First-principles data

formula, space group, system, method, remark, volume [Å³/atom], expt.
CTe2, Cmce, -, HSE06+D3, -, 37.4, -
RhAl5, P4/mmm, -, OFR2, -, 15.1, -
Zn2SSe, Cm, -, GGA-PBEsol, -, 20.7, -
SrGa2O4, Pnma, -, SevenNet-0 (machine-learned potential), -, 11.4, SrGa2O4 (P21/c): volume 14.42 Å³/atom (diffraction)
Cr5Ir, P4/mmm, -, GGA-PBEsol, -, 11.7, -
CuAuBi2Te6, Cm, +0.8% uniaxial strain along [001], CHGNet 0.3.0 (machine-learned potential), doubtful: it relaxed to a cell whose proportions differ from the given one's by over 8%, 32.7, -
V4InAlC2, P-6m2, -, r²SCAN, -, 12.6, -
Ac2SiCl2, P-3m1, -, rev-vdW-DF2, -, 31.1, -